First-principles data

NbMnSi (space group P-62m); revTPSS; largest site-resolved magnetic moment: 1.82 μ_B; J_s: 0.00 T; Fermi-level spin polarization magnitude: 0.00 %; E(lowest non-FM order) − E(FM): -97 meV per magnetic atom
La2NiCoO6 (space group P21/c); DFT-HSE06; largest site-resolved magnetic moment: 1.63 μ_B; J_s: 0.307 T; E(lowest non-FM order) − E(FM): 33 meV per magnetic atom
V6O13 (space group C2, #5); DFT-HSE06; largest site-resolved magnetic moment: 0.71 μ_B; J_s: 0.00 T; E(lowest non-FM order) − E(FM): -6 meV per magnetic atom
CeFe4B4 (space group P4_2/n, #86); DFT-r2SCAN; largest site-resolved magnetic moment: 1.50 μ_B; J_s: 0.00 T; Fermi-level spin polarization magnitude: 0.00 %; E(lowest non-FM order) − E(FM): -30 meV per magnetic atom
NbMnB3 (space group Cmcm, #63); DFT-r2SCAN; largest site-resolved magnetic moment: 2.33 μ_B; J_s: 0.00 T; Fermi-level spin polarization magnitude: 0.00 %; E(lowest non-FM order) − E(FM): -19 meV per magnetic atom
Dy3Fe2Si3 (space group Cmcm, #63); DFT-r2SCAN (remark: 4f moments left out); largest site-resolved magnetic moment: 2.40 μ_B; J_s: 0.00 T; Fermi-level spin polarization magnitude: 0.00 %; E(lowest non-FM order) − E(FM): -53 meV per magnetic atom
Sr3Fe2O5 (space group Immm, #71); DFT-r2SCAN; largest site-resolved magnetic moment: 3.30 μ_B; J_s: 0.00 T; E(lowest non-FM order) − E(FM): -121 meV per magnetic atom; vs measured: ordered moment = 2.76 μB (for Fe, 1.4 K, neutron powder diffraction)
Zr3Co2 (space group C2/m, #12); DFT-r2SCAN (remark: the magnetic order is undecided); largest site-resolved magnetic moment: 1.00 μ_B; J_s: 0.06 T; Fermi-level spin polarization magnitude: 11 %
Ti3O5 (space group C2/m, #12); DFT-r2SCAN; largest site-resolved magnetic moment: 0.23 μ_B; J_s: 0.00 T; Fermi-level spin polarization magnitude: 0.00 %; E(lowest non-FM order) − E(FM): -4 meV per magnetic atom
MgScCrS4 (space group Imma); DFT-r2SCAN; largest site-resolved magnetic moment: 2.78 μ_B; J_s: 0.00 T; E(lowest non-FM order) − E(FM): -5 meV per magnetic atom
Ti3Mn2Rh (space group P4/mmm); DFT-r2SCAN; largest site-resolved magnetic moment: 1.09 μ_B; J_s: 0.09 T; Fermi-level spin polarization magnitude: 64 %
Ni2TiO4 (space group Fd-3m, #227); DFT-r2SCAN (remark: the magnetic order is undecided); largest site-resolved magnetic moment: 1.63 μ_B; J_s: 0.65 T; E(lowest non-FM order) − E(FM): 0.0 meV per magnetic atom
Co3Al2Si3O12 (space group Ia-3d, #230); r2SCAN+U+rVV10; largest site-resolved magnetic moment: 2.68 μ_B; J_s: 0.00 T; E(lowest non-FM order) − E(FM): -1 meV per magnetic atom
Mn3Fe4 (space group I4/mmm); DFT-r2SCAN (remark: the magnetic order is undecided); largest site-resolved magnetic moment: 3.50 μ_B; J_s: 0.50 T; Fermi-level spin polarization magnitude: 3 %; E(lowest non-FM order) − E(FM): -91 meV per magnetic atom
BaCaFe4O7 (space group Cc, #9); r2SCAN+U; largest site-resolved magnetic moment: 3.70 μ_B; J_s: 0.00 T; E(lowest non-FM order) − E(FM): -121 meV per magnetic atom
GdPdZn (space group Pnma); DFT-r2SCAN; largest site-resolved magnetic moment: 7.10 μ_B; J_s: 0.00 T; Fermi-level spin polarization magnitude: 0.00 %; E(lowest non-FM order) − E(FM): -5 meV per magnetic atom
SmMoFe11 (space group Imm2, #44); DFT-r2SCAN (remark: 4f moments left out); largest site-resolved magnetic moment: 2.96 μ_B; J_s: 1.74 T; Fermi-level spin polarization magnitude: 3 %; E(lowest non-FM order) − E(FM): 63 meV per magnetic atom
Mn2GaC MAX phase; DFT-r2SCAN; largest site-resolved magnetic moment: 2.38 μ_B; J_s: 0.00 T; Fermi-level spin polarization magnitude: 0.00 %; E(lowest non-FM order) − E(FM): -21 meV per magnetic atom; vs measured: Mn2GaC (P63/mmc): ordered moment = 1.51 μB (film, 150 nm, for Mn, 300 K, neutron diffraction)
Fe5Al8 (space group I-43m, #217); DFT-r2SCAN; largest site-resolved magnetic moment: 2.39 μ_B; J_s: 0.00 T; Fermi-level spin polarization magnitude: 0.00 %; E(lowest non-FM order) − E(FM): -31 meV per magnetic atom
Cs4AsH (space group Pmmm, #47); DFT-HSE06 (remark: the magnetic order is undecided); largest site-resolved magnetic moment: 0.92 μ_B; J_s: 0.04 T; E(lowest non-FM order) − E(FM): 2 meV per magnetic atom
ZnMn2S4 (space group Fd-3m, #227); DFT-r2SCAN; largest site-resolved magnetic moment: 3.83 μ_B; J_s: 0.72 T; Fermi-level spin polarization magnitude: 100 %; E(lowest non-FM order) − E(FM): 9 meV per magnetic atom
Sr2Mn2O5 (space group Pbam, #55); DFT-r2SCAN; largest site-resolved magnetic moment: 3.07 μ_B; J_s: 0.00 T; E(lowest non-FM order) − E(FM): -80 meV per magnetic atom; vs measured: ordered moment = 3.44 μB (for Mn, 20 K, neutron powder diffraction)
Fe2Si (space group P-3m1, #164); DFT-r2SCAN; largest site-resolved magnetic moment: 2.83 μ_B; J_s: 0.00 T; Fermi-level spin polarization magnitude: 0.00 %; E(lowest non-FM order) − E(FM): -27 meV per magnetic atom
Ti4TaRe (space group P4/mmm); DFT-r2SCAN; largest site-resolved magnetic moment: 0.98 μ_B; J_s: 0.00 T; Fermi-level spin polarization magnitude: 0.00 %; E(lowest non-FM order) − E(FM): -32 meV per magnetic atom